Simulation summary

With rVV10, we obtain for Zr3S4Te2 (P-3m1) (-0.5% biaxial strain in the (0001) plane) a computed band-gap energy of 0.00 eV.
With HSE06, we obtain for BaAu (P6_3/mmc) (keeping the BaIr lattice) a computed band-gap energy of 0.00 eV.
With HSE06, we obtain for ordered TiGe0.5Si1.5 (P4/mmm) (keeping the W2GeSi3 lattice) a computed band-gap energy of 0.00 eV.
With HSE06, we obtain for HfSiSe4 (I4_1/amd) a computed band-gap energy of 1.59 eV.
With sX-LDA, we obtain for ordered Mg0.25Cd0.5Zn0.25O (R3m) (sheared by +5.4% between the [0001] and [11-20] axes) a computed band-gap energy of 1.36 eV.
With r²SCAN, we obtain for Zr4NiSn (I422) (on the lattice of Zr4NiGe) a computed band-gap energy of 0.00 eV.
Calculations on NaIrTe2 (P63/mmc) (-0.75% biaxial strain in the (0001) plane) with HSE06 yield a computed band-gap energy of 1.07 eV.
With mBEEF, we obtain for KCa2Cd2As3 (R-3m) a computed band-gap energy of 0.17 eV.
Calculations on LiInSeS (I2_12_12_1) with rev-vdW-DF2 yield a computed band-gap energy of 1.71 eV.
With AM05, we obtain for YSH (P-6m2) (+0.8% (11-20) biaxial strain) a computed band-gap energy of 1.52 eV.
With DD-RSH-CAM, we obtain for Rb2TaSCl5 (I4mm) a computed band-gap energy of 4.97 eV.
Calculations on HgSe (P3221) with SCAN0 yield a computed band-gap energy of 2.93 eV. Experiment gives HgSe (F-43m) a band gap of 0.0 eV (zero-gap material).
Calculations on Zr3Te2Se (R32) with LDA yield a computed band-gap energy of 0.00 eV.
Calculations on Na2TaBiO6 (R3) ((10-10) in-plane biaxial strain of +1.6%, no out-of-plane cell relaxation) with v2-sregTM yield a computed band-gap energy of 1.33 eV.
Calculations on GaAl2N3 (I-4m2) (+2.4% axial strain in the [100] direction) with HSE06 yield a computed band-gap energy of 4.43 eV. Experiment gives GaAl2N3 (alloy, P63mc) a band gap of 4.87 eV (film, optical transmittance and reflectance).
With GGA-PBEsol, we obtain for ScInTe2 (P6_3/mmc) a computed band-gap energy of 0.00 eV.
Calculations on Co2HfSi2 (Fmmm) with LDA yield a computed band-gap energy of 0.00 eV.
Calculations on ordered In0.375Ga0.375Al0.25Sb (R3m) with HISS+SOC yield a computed band-gap energy of 0.39 eV.
With GGA-PBEsol, we obtain for NiRu (Pm-3m) (keeping the NiMn lattice) a computed band-gap energy of 0.00 eV.
With HSE06, we obtain for ordered Mg0.5Cd0.5S0.5Te0.5 (P3m1) (uniaxial [0001] strain of +1%, laterally clamped) a computed band-gap energy of 1.51 eV.
Calculations on ordered Na0.5Li0.5AlTe2 (I-4) with M06-HF yield a computed band-gap energy of 7.52 eV.
Calculations on rubidium azide (RbN3) (P4/mmm) (keeping the CsN3 lattice) with GGA-PBEsol yield a computed band-gap energy of 3.68 eV.
With PBE0, we obtain for CsCuCdTe2 (Cmme) a computed band-gap energy of 3.34 eV.
With HISS, we obtain for CuIn2AsSe2 (I-4m2) a computed band-gap energy of 1.01 eV.
Calculations on Be2SrAs2 (P-3m1) with HSE06 yield a computed band-gap energy of 1.15 eV.
Calculations on NbIn3 (I4/mmm) with SCAN yield a computed band-gap energy of 0.00 eV.
Calculations on Li3MoS3F3 (R3) with BEEF-vdW yield a computed band-gap energy of 0.55 eV.
Calculations on ordered Cd0.5Hg0.5Se (P-4m2) with r²SCAN (remark: doubtful: the gap is so narrow that the bands may be crossed or inverted) yield a computed band-gap energy of 0.13 eV.
With evGW@r2SCAN, we obtain for ordered Sc0.5Al0.5N (P3m1) (-1.5% axial strain in the [11-20] direction) a computed band-gap energy of 4.84 eV.
With GGA-PBEsol, we obtain for GaAlS2Se (Cm) ((100) in-plane biaxial strain of +1%, no out-of-plane cell relaxation) a computed band-gap energy of 1.74 eV.
Calculations on Ta2Ge (I4/mcm) with mBEEF yield a computed band-gap energy of 0.00 eV. In experiments on Ta2Ge (phase not stated), the band gap is 0 eV (a metal, no gap).
Calculations on RbVBr3 (P6_3/mmc) with HSE03 (remark: not the ground state) yield a computed band-gap energy of 3.05 eV.